DFT results

Q: What does PBEsol give for LaMn₂NaO₆ (P4/mmm) (-0.8% [110] uniaxial strain) (remark: not the ground state)?
A: The lattice parameter a is 3.734 angstrom, the c is 7.612 angstrom, the density ρ is 5.753 g/cc, the mean distance to the closest neighbouring atom is 2.015 angstrom, the d_min(La–first shell) is 2.581 angstrom and the longest La–X distance (X = first-shell neighbor) is 2.654 angstrom.

Q: What does PBE give for AsGa₆P₅ (R3)?
A: The lattice parameter a is 6.768 angstrom, the c is 19.32 angstrom, the density ρ is 4.214 g/cc and the mean distance to the closest neighbouring atom is 2.389 angstrom.

Q: What does PBE+D3(BJ) give for ordered WSe₀.₅Te₁.₅ (P3m1) (6 GPa)?
A: The lattice parameter a is 3.365 angstrom, the c is 12.95 angstrom, the density ρ is 10.85 g/cc and the mean distance to the closest neighbouring atom is 2.638 angstrom.

Task: estimate the PBEsol result for paraelectric LN (R-3c) (8 GPa).
Answer: lattice parameter a 5.105 angstrom, c 13.42 angstrom, density ρ 4.863 g/cc, mean distance to the closest neighbouring atom 1.913 angstrom, d_min(Nb–first shell) 1.961 angstrom and longest Nb–X distance (X = first-shell neighbor) 1.961 angstrom
Experiment gives LiNbO3 (R-3c) at ambient pressure a = 5.138, c = 13.499 Å (diffraction). Experiment gives LiNbO3 (ilmenite, R3c) at ambient pressure a density of 4.628 g/cm³ (single crystal).

Task: estimate the PBE result for Sm2PrNi20P6 (Fm-3m).
Answer: lattice parameter a 11.38 angstrom

Task: estimate the PBEsol result for Al₂NP (R3m).
Answer: lattice parameter a 3.447 angstrom, c 17.44 angstrom, density ρ 2.747 g/cc and mean distance to the closest neighbouring atom 2.027 angstrom

Q: What does PBEsol give for Zn2RuPt (P4/mmm) (at 2 GPa)?
A: The lattice parameter a is 2.977 angstrom, the c is 6.046 angstrom, the density ρ is 13.23 g/cc, the mean distance to the closest neighbouring atom is 2.581 angstrom and the avg. NN distance at the Zn site (14 neighbors) is 2.763 angstrom.

Q: What does PBE give for Cd₂Mg₂SeTe₃ (Amm2) (-1% [001] uniaxial strain)?
A: The lattice parameter a is 4.585 angstrom, the b lattice parameter is 9.180 angstrom, the c is 12.72 angstrom, the density ρ is 4.560 g/cc, the mean distance to the closest neighbouring atom is 2.737 angstrom and the d_min(Cd–first shell) is 2.726 angstrom.

Q: What does rev-vdW-DF2 give for CrS₄Ta (P-6m2)?
A: The lattice parameter a is 3.192 angstrom, the c is 12.04 angstrom, the density ρ is 5.644 g/cc, the mean distance to the closest neighbouring atom is 2.390 angstrom, the d_min(Cr–first shell) is 2.331 angstrom and the longest Cr–X distance (X = first-shell neighbor) is 2.331 angstrom.

Q: What does PBE give for GeSeSnTe (R3m)?
A: The lattice parameter a is 4.240 angstrom, the c is 21.70 angstrom, the density ρ is 5.866 g/cc, the mean distance to the closest neighbouring atom is 2.867 angstrom, the d_min(Se–first shell) is 2.864 angstrom and the longest Se–X distance (X = first-shell neighbor) is 3.110 angstrom.

Q: What does PBE give for GeNi₃PdSi₃ (Pm)?
A: The lattice parameter a is 5.367 angstrom, the b lattice parameter is 3.394 angstrom, the c is 5.861 angstrom, the density ρ is 6.834 g/cc, the mean distance to the closest neighbouring atom is 2.344 angstrom and the lattice parameter β (conventional cell) is 90.34 deg.

Q: What does PBEsol give for CoFe (P-6m2)?
A: The lattice parameter a is 2.423 angstrom, the c is 3.862 angstrom, the density ρ is 9.707 g/cc, the mean distance to the closest neighbouring atom is 2.385 angstrom and the minimum distance from Co to any other atom is 2.385 angstrom.
Experimentally, CoFe (phase not stated) has a density of 8031 kg/m³.

Task: estimate the PBEsol result for Co₃Ni₃Pt₂ (P-4m2).
Answer: lattice parameter a 3.611 angstrom, c 7.166 angstrom, density ρ 13.20 g/cc, mean distance to the closest neighbouring atom 2.539 angstrom, d_min(Co–first shell) 2.534 angstrom and longest Co–X distance (X = first-shell neighbor) 2.554 angstrom

Q: What does PBEsol give for CoFeNiPt (Pmmm)?
A: The lattice parameter a is 3.584 angstrom, the b lattice parameter is 3.606 angstrom, the c is 3.685 angstrom, the density ρ is 12.85 g/cc, the mean distance to the closest neighbouring atom is 2.542 angstrom and the d_min(Co–first shell) is 2.542 angstrom.

Task: estimate the PBEsol result for C₂HfSi (P6₃mc) (5 GPa).
Answer: lattice parameter a 3.315 angstrom, c 10.62 angstrom, density ρ 7.579 g/cc, mean distance to the closest neighbouring atom 1.929 angstrom, d_min(Si–first shell) 1.838 angstrom and longest Si–X distance (X = first-shell neighbor) 1.980 angstrom

Task: estimate the PBEsol result for Ga₂Mg₄O₇ (P6₃/mmc) (16 GPa).
Answer: lattice parameter a 3.141 angstrom, c 31.27 angstrom, density ρ 4.334 g/cc, mean distance to the closest neighbouring atom 1.897 angstrom, d_min(Ga–first shell) 1.813 angstrom and longest Ga–X distance (X = first-shell neighbor) 2.035 angstrom

Task: estimate the r2SCAN result for HfO₈Ti₂Zr (Amm2).
Answer: lattice parameter a 3.489 angstrom, b lattice parameter 6.966 angstrom, c 10.36 angstrom, density ρ 6.511 g/cc and mean distance to the closest neighbouring atom 1.979 angstrom

Q: What does PBEsol give for Hg3Zn3S5Se (P3m1) (+1% biaxial strain in the (0001) plane)?
A: The lattice parameter a is 4.006 angstrom, the c is 19.83 angstrom, the density ρ is 6.249 g/cc, the mean distance to the closest neighbouring atom is 2.412 angstrom, the d_min(Se–first shell) is 2.442 angstrom and the longest Se–X distance (X = first-shell neighbor) is 2.611 angstrom.

Q: What does PBE give for ordered In₀.₅Al₀.₅N (P3m1)?
A: The lattice parameter a is 3.337 angstrom, the c is 5.507 angstrom, the density ρ is 5.310 g/cc, the mean distance to the closest neighbouring atom is 1.969 angstrom, the d_min(N–first shell) is 1.879 angstrom and the longest N–X distance (X = first-shell neighbor) is 2.205 angstrom.

Task: estimate the PBEsol result for Ga4PbSi (R3m).
Answer: lattice parameter a 3.896 angstrom, c 28.45 angstrom, density ρ 6.851 g/cc, mean distance to the closest neighbouring atom 2.682 angstrom, d_min(Si–first shell) 2.572 angstrom and longest Si–X distance (X = first-shell neighbor) 2.679 angstrom

Q: What does LDA give for Ca₂LaLiO₁₂Ti₄ (I4/mmm) (8 GPa)?
A: The lattice parameter a is 5.332 angstrom, the c is 15.09 angstrom, the density ρ is 4.717 g/cc, the mean distance to the closest neighbouring atom is 2.035 angstrom, the d_min(Li–first shell) is 2.666 angstrom and the longest Li–X distance (X = first-shell neighbor) is 2.713 angstrom.

Q: What does r2SCAN give for ordered KCl₀.₅Br₀.₅ (R-3m) (biaxially strained by +1% in the (0001) plane)?
A: The lattice parameter a is 4.603 angstrom, the c is 22.11 angstrom, the density ρ is 2.377 g/cc, the mean distance to the closest neighbouring atom is 3.209 angstrom, the d_min(K–first shell) is 3.183 angstrom and the longest K–X distance (X = first-shell neighbor) is 3.286 angstrom.

Q: What does PBE+U give for Fe₃Li₄O₁₆Ti₅ (Cm)?
A: The lattice parameter a is 10.36 angstrom, the b lattice parameter is 5.937 angstrom, the c is 9.616 angstrom and the lattice parameter β (conventional cell) is 90.20 deg.

Q: What does PBEsol give for HfO₄Sn (P-4m2)?
A: The lattice parameter a is 3.558 angstrom, the c is 5.299 angstrom, the density ρ is 8.940 g/cc and the mean distance to the closest neighbouring atom is 2.038 angstrom.